Calculations on Ni2Cs2Cl3I3 in Cm (magnetic moments reversed on every other (001) plane) with DFT-PBE yield a net spin moment of 0.00 μB per atom.
With DFT (LDA), we obtain for Sn2AgIrHf2 in R3m (ε_[1-100] = +0.8%, uniaxial) a calculated direct band gap of 1.224 eV.
In experiments on CaCO3 (R-3c) at ambient pressure, the volume is 12.20 Å³/atom (diffraction). Calculations on calcite (calcium carbonate) (pressure: 2 GPa) with DFT-PBEsol yield a volume per atom of 11.9 Å3/atom.
Calculations on ZnMg5Se6 in Cmmm with DFT-PBEsol yield a bulk modulus B0 of 68 GPa.